Calculated properties

According to r2SCAN meta-GGA, Si7Ge3Sn4 [Imm2] has an atomic volume of 24.5 A^3/atom.
At the DFT (PBE) level, Al3B5C [#38] (-3% biaxial strain in the (001) plane) shows an atomic volume of 8.3 A^3/atom.
Experiment gives TiSe (P63/mmc) a volume of 17.06 Å³/atom (diffraction). At the DFT (PBEsol) level, TiSe [#194] shows an atomic volume of 16.5 A^3/atom.
According to r2SCAN meta-GGA, TaWRu3Co3 [#99] has an atomic volume of 13.0 A^3/atom.